[HSEsol] hafnium tetrabromide (#13): average volume per atom = 35.1 A^3/atom
[r2SCAN+U] Mn7O12 (#2): average volume per atom = 10.9 A^3/atom
[r2SCAN] potassium plumbate (#36): average volume per atom = 18.5 A^3/atom [expt.: K2PbO3 (P63/mcm): volume 15.87 Å³/atom (diffraction)]
[r2SCAN+rVV10] RbLiBeO2 (#57): average volume per atom = 14.3 A^3/atom